Calculated properties

r²SCAN+rVV10 gives TaWMo2C4 (space group P3m1) (on the lattice of TaWMo2N4) a density of states within about 0.2 eV of the Fermi level of 0.327 states/eV per atom.
DFT (PBE) predicts that SrAl2NbO6 (space group P-3m1) has a formation energy of -2.61 eV/atom.
DFT (PBEsol) predicts that TiNbC2 (space group P4/mmm) (under biaxial strain of +1.5% in the (001) plane) has a volume of 10.8 Å³/atom.
DFT (PBEsol) predicts that Ruddlesden-Popper Sr2HfO4 (remark: doubtful) has a mean distance from the Hf site to its 6 nearest neighbours of 2.051 Å.
DFT (PBE) predicts that Mn3Ni9Ga4 (space group P4/mmm) (under biaxial strain of -1.6% in the (001) plane) has a volume of 11.9 Å³/atom.
PBE+D3(BJ) predicts that TaWSSe3 (space group P3m1) has a lattice constant a of 3.322 Å, a lattice constant c of 12.52 Å, a density of 8.799 g/cm³, a mean distance to the nearest neighbour of 2.520 Å, a shortest distance from W to its first shell of neighbours of 2.541 Å and a longest distance from W to its first shell of neighbours of 2.541 Å.
WC gives Sn4C3Ge (space group R3m) (under biaxial strain of +2.4% in the (0001) plane) a computed band gap of 0.00 eV.
When PbS (Fm-3m) is measured, the shear modulus is 34.3 GPa (isotropic-solid value), the Young's modulus is 71.5 GPa (galena), the C11 is 127 GPa (rock salt, 300 K), the C12 is 28.9 GPa (galena, 298 K) and the C44 is 25 GPa (single crystal). DFT (PBE) gives galena (lead sulfide) a shear modulus (Hill average) of 30.32 GPa, a Young's modulus (Hill average) of 76.39 GPa, an elastic constant C11 of 125.5 GPa, an elastic constant C12 of 16.78 GPa and an elastic constant C44 of 20.07 GPa.
SevenNet-l3i5 (machine-learned potential) gives BeCdSeS (space group Pmm2) a volume of 21.4 Å³/atom.
DFT (PBEsol) gives CdCoO3 (space group P4/mmm) a lattice constant a of 3.604 Å, a lattice constant c of 3.941 Å, a density of 7.114 g/cm³, a mean distance to the nearest neighbour of 1.985 Å, a shortest distance from Co to its first shell of neighbours of 1.802 Å and a longest distance from Co to its first shell of neighbours of 1.971 Å.
DFT (PBEsol) gives In2Al2PBi3 (space group Pmm2) a bulk modulus of 45 GPa.
DFT-LDA predicts that Cr3NiO6 (space group R3) (remark: not the ground state; doubtful) has a magnetic moment of 0.90 μB/atom.
rev-vdW-DF2 predicts that Hg2SeTe (space group R3m) has a bulk modulus of 39 GPa.
HSE06@PBE gives ZnGeO2 (space group C2/m) a computed smallest direct gap of 2.550 eV.
PW91 predicts that Cs2IrCl6 (cesium hexachloroiridate(IV)) (space group Fm-3m) has a computed band gap of 0.00 eV.
HSEsol gives SnSiO4 (space group Cmmm) ((010)-plane biaxial strain: +2.4%, cell clamped out of plane) a computed smallest direct gap of 3.263 eV.
PBE+U gives CsMnHfF7 (space group Cmcm) a largest spin moment on one atom of 4.700 μB.
DFT (PBE) predicts that PbCdH4 (space group P4/mmm) (at 8 GPa) has a change in volume of -11.54 %.
DFT (PBEsol) gives Ta2As3P (space group Cm) (-1% axial strain in the [001] direction) a lattice constant a of 9.201 Å, a lattice constant b of 3.338 Å, a lattice constant c of 7.620 Å, a density of 10.02 g/cm³, a mean distance to the nearest neighbour of 2.558 Å and a shortest distance from As to its first shell of neighbours of 2.407 Å.
MACE-MPA-0 (machine-learned potential) predicts that beta-silicon nitride (input structure in space group P63/m) has an energy relative to the P31c structure of -6.05 meV/atom.
PET-MAD-S 1.6 (machine-learned potential) predicts that Cu6TaNbTe8 (space group P-42m) has an elastic constant C44 of 17.59 GPa.
PET-MAD-S 1.6 (machine-learned potential) gives Ti3HfCAs3 (space group R3m) a lowest optical phonon at the zone centre (negative if imaginary) of 86.80 cm⁻¹.
DFT (PBEsol) predicts that ZrTiN2 (space group P4/mmm) (at 6 GPa) has a density of states within about 0.2 eV of the Fermi level of 0.400 states/eV per atom and a mean Fermi velocity of 7.487 10⁵ m/s.
HSE06 hybrid DFT gives Si2GeO6 (space group C2) a computed band gap of 6.50 eV.
Measurements on unstrained AlAs (zincblende, F-43m) find a smallest direct gap of 2.95 eV (300 K). GW (G0W0@PBE) gives AlAs (aluminum arsenide) (under biaxial strain of -3% in the (001) plane) a computed smallest direct gap of 2.613 eV.
DFT (PBE) gives Ni5Au8Cu2 (space group Immm) a magnetic moment of 0.03 μB/atom.
PET-OMAD-S+D3(BJ) (machine-learned potential) predicts that BaB6 (barium hexaboride) (space group Pm-3m) ((110)-plane biaxial strain: -3.6%, cell clamped out of plane) (remark: without LO-TO splitting) has a highest zone-center phonon of 1257 cm-1.
DFT-LDA predicts that RuCo2PtAl4 (space group Cmmm) (under biaxial strain of -0.5% in the (001) plane) has a computed band gap of 0.00 eV.
vdW-DF-cx predicts that ScSbSe2Te (space group R3m) (remark: doubtful: it includes the strain energy of another functional's geometry) has a formation energy of -0.86 eV/atom.
DFT (PBE) predicts that Re2S3Te (space group P3m1) has a density of states within about 0.2 eV of the Fermi level of 0.753 states/eV per atom, a spin polarisation near the Fermi level of 11.10 % and a largest spin moment on one atom of 0.416 μB.
PET-OMat-S (machine-learned potential) gives TaNbRu2 (space group P4/mmm) (-1.2% biaxial strain in the (001) plane) a volume of 16.0 Å³/atom.
In the lab, P (Cmce) shows a highest zone-centre phonon of 467 cm⁻¹ (orthorhombic A17 black phosphorus, Raman). DFT-LDA gives P (phosphorus) (space group Cmce) (remark: without LO-TO splitting) a highest zone-center phonon of 456 cm-1.